DFT results

## tetragonal MgRh2CuB (P4/mmm, #123)
SevenNet-l3i5 (machine-learned potential) results
C44: 25.96 GPa
VRH Poisson's ratio: 0.355
polycrystalline longitudinal sound velocity: 5.559 km/s
polycrystalline transverse sound velocity: 2.634 km/s
elastic Debye temperature θ_D: 371.6 K

## tetragonal ScPt5Si (P4/mmm, #123)
MACE-MPA-0 (machine-learned potential) results
C44: 74.77 GPa
VRH Poisson's ratio: 0.330
polycrystalline longitudinal sound velocity: 4.379 km/s
polycrystalline transverse sound velocity: 2.206 km/s
elastic Debye temperature θ_D: 292.7 K

## hexagonal MoRh (P-6m2, #187)
PET-OMAD-S (machine-learned potential) results
C44: 95.77 GPa
VRH Poisson's ratio: 0.343
polycrystalline longitudinal sound velocity: 5.347 km/s
polycrystalline transverse sound velocity: 2.614 km/s
elastic Debye temperature θ_D: 360.5 K

## trigonal SrCoO2 (P3121, #152)
rigid-ion Morse (force field) results
C44: 22.60 GPa
Γ-point frequency of the computational cell's topmost phonon branch: 643.4 1/cm
VRH Poisson's ratio: 0.367
polycrystalline longitudinal sound velocity: 4.791 km/s
polycrystalline transverse sound velocity: 2.197 km/s
elastic Debye temperature θ_D: 294.8 K

## tetragonal Hf2Pd (I4/mmm, #139)
PET-OMAD-S (machine-learned potential) results
C44: 77.30 GPa
VRH Poisson's ratio: 0.345
polycrystalline longitudinal sound velocity: 3.798 km/s
polycrystalline transverse sound velocity: 1.847 km/s
elastic Debye temperature θ_D: 232.0 K

## hexagonal YAgSn (P-6m2, #187)
PET-OMAD-S (machine-learned potential) results
C44: 45.56 GPa
Γ-point frequency of the computational cell's topmost phonon branch: 175.9 1/cm
VRH Poisson's ratio: 0.270
polycrystalline longitudinal sound velocity: 4.047 km/s
polycrystalline transverse sound velocity: 2.271 km/s
elastic Debye temperature θ_D: 264.8 K

## rhombohedral La3Au3SbP2H3 (R3, #146)
PET-OMAD-S (machine-learned potential) results
C44: 44.35 GPa
VRH Poisson's ratio: 0.290
polycrystalline longitudinal sound velocity: 3.844 km/s
polycrystalline transverse sound velocity: 2.090 km/s
elastic Debye temperature θ_D: 263.4 K

## hexagonal close-packed Ru
PET-OMAD-S (machine-learned potential) results
C44: 173.6 GPa
VRH Poisson's ratio: 0.254
polycrystalline longitudinal sound velocity: 6.790 km/s
polycrystalline transverse sound velocity: 3.900 km/s
elastic Debye temperature θ_D: 544.1 K
expt.: C44 189.1 GPa, Poisson's ratio 0.25 (hcp), longitudinal speed of sound 6728 m/s (polycrystal, 293 K), transverse speed of sound 3668 m/s (polycrystal, 293 K), Debye temperature 600 K (0 K)

## Pb3Ge11 (R3m)
PET-OMAD-S (machine-learned potential) results
C44: 19.34 GPa
VRH Poisson's ratio: 0.307
polycrystalline longitudinal sound velocity: 3.534 km/s
polycrystalline transverse sound velocity: 1.866 km/s
elastic Debye temperature θ_D: 208.4 K

## CaLaPdGa (F-43m)
HSE06 results
C44: 24.46 GPa
VRH Poisson's ratio: 0.349
polycrystalline longitudinal sound velocity: 3.677 km/s
polycrystalline transverse sound velocity: 1.772 km/s
elastic Debye temperature θ_D: 203.4 K

## trigonal BaMgZn2Ga2 (P-3m1, #164)
PET-OMat-S (machine-learned potential) results
C44: 11.78 GPa
VRH Poisson's ratio: 0.325
polycrystalline longitudinal sound velocity: 3.449 km/s
polycrystalline transverse sound velocity: 1.755 km/s
elastic Debye temperature θ_D: 206.1 K

## rhombohedral In3GaPAs3 (R3m, #160)
PBEsol results
C44: 26.40 GPa
VRH Poisson's ratio: 0.289
empirically estimated Vickers hardness: 4.445 GPa
polycrystalline longitudinal sound velocity: 4.319 km/s
polycrystalline transverse sound velocity: 2.354 km/s
elastic Debye temperature θ_D: 263.3 K

## AgZn2InS4 (I-42m)
SevenNet-0 (machine-learned potential) results
C44: 27.90 GPa
VRH Poisson's ratio: 0.346
polycrystalline longitudinal sound velocity: 4.439 km/s
polycrystalline transverse sound velocity: 2.156 km/s
elastic Debye temperature θ_D: 255.0 K

## trigonal InGa3Sb4 (P3m1, #156)
PBEsol results
C44: 21.16 GPa
VRH Poisson's ratio: 0.276
empirically estimated Vickers hardness: 3.815 GPa
polycrystalline longitudinal sound velocity: 3.818 km/s
polycrystalline transverse sound velocity: 2.124 km/s
elastic Debye temperature θ_D: 226.5 K

## cubic NbRhSb (F-43m, #216)
r²SCAN results
C44: 36.63 GPa
VRH Poisson's ratio: 0.399
polycrystalline longitudinal sound velocity: 4.916 km/s
polycrystalline transverse sound velocity: 2.017 km/s
elastic Debye temperature θ_D: 251.7 K

## tetragonal SrMg2PtIn (I4mm, #107)
PET-OMat-S (machine-learned potential) results
C44: 23.71 GPa
VRH Poisson's ratio: 0.332
polycrystalline longitudinal sound velocity: 3.401 km/s
polycrystalline transverse sound velocity: 1.706 km/s
elastic Debye temperature θ_D: 194.2 K